Simulation summary

We ran AM05 on hexagonal CrMoN2 (P63/mmc) (remark: doubtful) and found that its energy of formation is -0.78 eV/atom. We ran LDA on δ′-Ti2N (I41/amd) and found that its volume is 12.0 Å³/atom. When it is measured, the volume is 12.58 Å³/atom (diffraction). We ran vdW-DF-cx on CaAl2SnO6 (R32) (at 15 GPa) (remark: doubtful) and found that its hole mass (harmonic mean over directions) is 1.878 m_e. When tetragonal LaRhGe3 (I4mm) is calculated with LDA, the calculated band gap is 0.00 eV. When it is measured, the band gap is 0 eV (a metal, no gap). When hexagonal TlVP2Br2 (P-6m2) (keeping the InVP2Br2 lattice) is calculated with vdW-DF2, the density of states within about 0.2 eV of the Fermi level is 0.484 states/eV per atom. We ran GFN1-xTB (tight binding) on trigonal InGa2BN4 (P3m1) and found that its volume is 12.0 Å³/atom. We ran MACE-MPA-0 (machine-learned potential) on trigonal Ga6Al2SbAs7 (P3m1) and found that its energy of formation is -0.35 eV/atom. When an isolated sheet of GeBi2Te4 (biaxial in-plane strain ε = +1.5%) is calculated with GGA-PBE, the calculated smallest direct gap is 0.484 eV. When hexagonal MnCoP (P-62m) is calculated with GGA-PBE, the largest spin moment on one atom is 2.773 μB. We ran PET-OMat-S+D3(BJ) (machine-learned potential) on trigonal Sn3S5Se (P3m1) (biaxial ε_∥ = -2.25%, (0001) plane) and found that its energy relative to the unstrained cell is 10.81 meV/atom and its mean in-plane stress, positive in tension is -3.485 GPa. When ReB2-type RuB2 (P63/mmc) is calculated with PET-OMAD-S (machine-learned potential), the energy of formation is -0.30 eV/atom. When tetragonal CdSnO2 (P4mm) is calculated with MACE-MPA-0 (machine-learned potential) (remark: doubtful: it includes the strain energy of another functional's geometry), the energy of formation is -1.11 eV/atom.